Simulation summary

strontium zirconate [P4/mbm, No. 127] by MACE-MPA-0 (machine-learned potential) -> ΔEf -3.39 eV/atom [experimental value: SrZrO3 (orthorhombic perovskite, Pnma): formation enthalpy = -1768 kJ/mol (powder, 298.15 K, emf third-law analysis combined with binary oxide data)]
ordered Sn₀.₁₂₅Ge₀.₈₇₅ [Pmm2, No. 25] by PET-MAD-S 1.6 (machine-learned potential) -> ΔEf 0.05 eV/atom
ilmenite-type manganese metagermanate [R3̄, No. 148] by PBEsol -> ΔEf -1.57 eV/atom
AgF₆MnNi [P4₂nm, No. 102] by PBE+U -> ΔEf -2.25 eV/atom